Computed values

PtAgCuAl in Pmmm (+1.2% uniaxial strain along [001]) was studied in PBE, where its cell volume per atom equals 14.9 Å3/atom.
Within PBE, GaAlO3 in R3c (-1% biaxial strain in the (0001) plane) is found to have a calculated bandgap of 4.41 eV. As measured, GaAlO3 (alloy, R-3c) has a band gap of 6.45 eV (film, XPS energy-loss onset).
LiIrIn2 in Fm-3m was studied in PBE, where its density of states N(E) averaged over approximately EF ± 0.2 eV equals 0.359 states/eV per atom and its mean Fermi speed equals 9.041 10⁵ m/s.
K2SnCl6 in P21/c was studied in PBEsol, where its cell volume per atom equals 28.0 Å3/atom. Measurements on K2SnCl6 (P4/mnc) find a volume of 27.61 Å³/atom (diffraction).
Within rigid-ion Morse (force field), ZrSiO4 in I41/amd (-4.5% uniaxial strain along [110], other dimensions held) is found to have a strain energy of 28.32 meV/atom and a σ_uniaxial (tensile > 0) of -19.08 GPa.
Mg2CdZnS4 in P4mm (at 4.5 GPa) was studied in PBEsol, where its calculated bandgap equals 0.59 eV.
Ba2BiTaO6 in Pmm2 (+1.5% biaxial strain in the (001) plane) was studied in HSE06@PBE, where its calculated smallest valence-to-conduction band gap at the same k-point equals 3.329 eV. Measurements on Ba2BiTaO6 (R-3) find a band gap of 3.2 eV (film, 40 nm, optical absorption).
Within MACE-MPA-0 (machine-learned potential), In4PAs2Sb in Cm is found to have a cell volume per atom of 30.3 Å3/atom.
Within PBE, Fe3Co2Ni in Cmmm is found to have a density of states N(E) averaged over approximately EF ± 0.2 eV of 0.993 states/eV per atom, a spin polarization around the Fermi energy of -72.65 % and a largest on-site spin moment of 2.751 μ_B.
Within PBE+U, Cs3CuCoO4 in Cmcm is found to have a formation energy per atom of -1.38 eV per atom.
ScInN2 in P4/mmm (+0.5% uniaxial strain along [001]) was studied in PET-MAD-S 1.6 (machine-learned potential) (remark: without LO-TO splitting), where its maximum zone-center phonon frequency (no LO-TO splitting) equals 509 cm⁻¹.
Within LDA, Li2AgSn in F-43m is found to have a density of states N(E) averaged over approximately EF ± 0.2 eV of 0.262 states/eV per atom and a mean Fermi speed of 10.14 10⁵ m/s.
Within RPBE, InB2Sb2As in Imm2 (remark: doubtful) is found to have an electron effective mass m* of 0.16 m_0.
Ti6SeS5 in P-6m2 (+0.75% biaxial strain in the (0001) plane) was studied in PET-OMat-S (machine-learned potential), where its cell volume per atom equals 15.3 Å3/atom.
Within r2SCAN, TiTaCN in R3m (at 6 GPa) is found to have a cell volume per atom of 10.2 Å3/atom.
Within PBE0, GaAlB2N4 in Pm is found to have a calculated bandgap of 5.90 eV.
Within GW (G0W0 from LDA), LiCuCl2 in P3m1 is found to have a calculated smallest valence-to-conduction band gap at the same k-point of 3.100 eV.
Within PBE, NbW in I41/amd (-3% biaxial strain in the (110) plane, other dimensions held) is found to have a mean NN distance of 2.718 Å, a shortest Nb–neighbor distance in the first coordination shell of 2.718 Å and a largest Nb–ligand distance in the first coordination shell of 2.774 Å.
Within AM05, GaGe in P63/mmc is found to have a cell volume per atom of 19.1 Å3/atom.
Within PBEsol, CaCl2 in Fm-3m is found to have an isotropic shear modulus μ (Hill approximation) of 15.00 GPa, an aggregate Young's modulus Y (VRH) of 40.36 GPa, an elastic stiffness constant C11 of 95.11 GPa, an elastic stiffness constant C12 of 17.69 GPa and an elastic stiffness constant C44 of 6.95 GPa.
Within SevenNet-l3i5 (machine-learned potential), La4Mn3FeSi4 in I-42m is found to have a cell volume per atom of 20.2 Å3/atom.
HfTi2Nb2N5 in R3m (-2% uniaxial strain along [0001]) was studied in MACE-MPA-0 (machine-learned potential), where its cell volume per atom equals 10.5 Å3/atom.
Within r2SCAN+rVV10, Hg2CrO4 in C2/c is found to have a calculated bandgap of 0.81 eV.
CdHg2Zn2Te5 in Imm2 (+0.75% uniaxial strain along [100]) was studied in r2SCAN, where its min. optical phonon freq. at Γ (imag. as negative) equals 15.40 cm⁻¹.
Within PBE, TiPtSi2 in Pmn21 is found to have a lattice parameter along the a axis of 4.042 Å, a cell length b of 5.657 Å, a c of 5.112 Å, a theoretical density of 8.497 g/cm^3, a mean NN distance of 2.563 Å and a shortest Ti–neighbor distance in the first coordination shell of 2.631 Å.
Within PET-OMAD-S (machine-learned potential), Mg2ZnO3 in P-6m2 (+0.5% biaxial strain in the (0001) plane) is found to have a strain energy of 0.393 meV/atom and an average in-plane stress (tensile positive) of 1.145 GPa.
Within MACE-MPA-0 (machine-learned potential), Ge4N4OS in Cm is found to have a formation energy per atom of -0.35 eV per atom.
Within PET-OMAD-S (machine-learned potential), LiAu2 in P-3m1 is found to have an elastic stiffness constant C11 of 189.7 GPa, an elastic stiffness constant C12 of 122.2 GPa, an elastic stiffness constant C13 of 57.73 GPa, an elastic stiffness constant C33 of 142.8 GPa and an elastic stiffness constant C44 of -2.04 GPa.
NiCu4Zn5 in P4/mmm was studied in PBE, where its lattice parameter along the a axis equals 2.723 Å, its c equals 17.39 Å, its theoretical density equals 8.236 g/cm^3, its mean NN distance equals 2.584 Å, its shortest Zn–neighbor distance in the first coordination shell equals 2.526 Å and its largest Zn–ligand distance in the first coordination shell equals 2.723 Å.
InGaNBi in P3m1 (+2.25% shear strain between [11-20] and [1-100]) was studied in rev-vdW-DF2, where its density of states N(E) averaged over approximately EF ± 0.2 eV equals 0.201 states/eV per atom, its mean Fermi speed equals 9.488 10⁵ m/s, its strain energy equals 0.933 meV/atom and its shear stress equals 0.547 GPa.
Within GFN1-xTB (tight binding), GaAs in P63mc (on the lattice of InAs) is found to have a bulk modulus of 26 GPa. Experiment gives unstrained GaAs (F-43m) a bulk modulus of 74.9 GPa (300 K).
Within PBE+U, EuMgSi in Pnma is found to have a magnetization M of 0.00 μB per atom. In experiments on EuMgSi (Pnma), the saturation moment per atom is 2.3 μB (powder, 3 K, vibrating sample magnetometry).